DFT results

| compound | symmetry | case | functional | remark | result | lab value |
|---|---|---|---|---|---|---|
| triclinic ReSeTe | P-1 | - | sX-LDA | - | theoretical band-gap energy 0.5 eV | - |
| monoclinic GdIn₄ | P2₁/m | - | MACE-MPA-0 (machine-learned potential) | - | lowest Γ-point phonon frequency excluding acoustic modes (imaginary reported as negative) 32.39 cm^-1 | - |
| tetragonal RhCo₃Ag₃Au | P-4m2 | - | BEEF-vdW | - | reflectivity R(λ = 589 nm) 66.28 %; optical constant n at 589 nm 2.205; extinction coefficient κ (λ = 589 nm) 3.985; optical constant n at 193 nm 1.173; extinction coefficient κ (λ = 193 nm) 1.519 | - |
| tetragonal NbRu₂Al | P4/mmm | - | rSCAN | doubtful: it includes the strain energy of another functional's geometry | formation energy per atom -0.6 eV per atom | - |
| cubic Li₉NTe₃ | Pm-3m | - | BEEF-vdW | - | theoretical direct band gap 2.098 eV | - |
| hexagonal Ba₃Ti₂O₃S₄ | P6₃ | - | CHGNet 0.3.0 (machine-learned potential) | - | VRH shear modulus G 11.22 GPa; Hill-averaged Young's modulus 30.48 GPa; elastic tensor component C11 51.83 GPa; elastic tensor component C12 31.95 GPa; elastic tensor component C13 25.91 GPa; elastic tensor component C33 51.63 GPa | - |
| Al2SeS | P2/m | - | HLE16 | - | mean electronic dielectric constant ε∞ 5.087; directionally averaged long-wavelength refractive index 2.255 | - |
| tetragonal In₃P₂Sb | I4/mmm | - | GGA-PBEsol | - | average volume per atom 23 Å^3/atom | - |
| GeBiGaTe₄ | - | freestanding sheet | GGA-PBEsol | - | density of states N(E) averaged over approximately EF ± 0.2 eV 0.219 states/eV per atom | - |
| PbReF6 | R-3m | - | HSE | doubtful | hole effective mass (harmonic mean over directions) 3.027 m0 | - |
| Sn2HfGeO6 | R3 | on the lattice of Sn2HfSiO6 | HSE12 | - | theoretical band-gap energy 2.8 eV | - |
| TaNbIr6 | P-6m2 | +4.5% biaxial strain in the (0001) plane | TPSS | - | theoretical band-gap energy 0.0 eV | - |
| triclinic C₁₀H₆I₂N₂O₄ | P-1 | - | DFT-LDA | - | theoretical direct band gap 1.163 eV | - |
| YC | P63/mmc | - | HISS+SOC | - | theoretical band-gap energy 0.0 eV | - |
| orthorhombic S (sulphur) | Cmcm | at p = 1.5 GPa | rev-vdW-DF2 | - | average volume per atom 22 Å^3/atom | S (Fddd) at ambient pressure: volume 25.78 Å³/atom (diffraction) |
| antiperovskite Co₃CuN | - | - | vdW-DF-C09 | - | density of states N(E) averaged over approximately EF ± 0.2 eV 1.472 states/eV per atom; spin polarization ratio near the Fermi energy -52.66 %; VRH shear modulus G 103.9 GPa; Hill-averaged Young's modulus 270.3 GPa; elastic tensor component C11 416.6 GPa; elastic tensor component C12 131.0 GPa | - |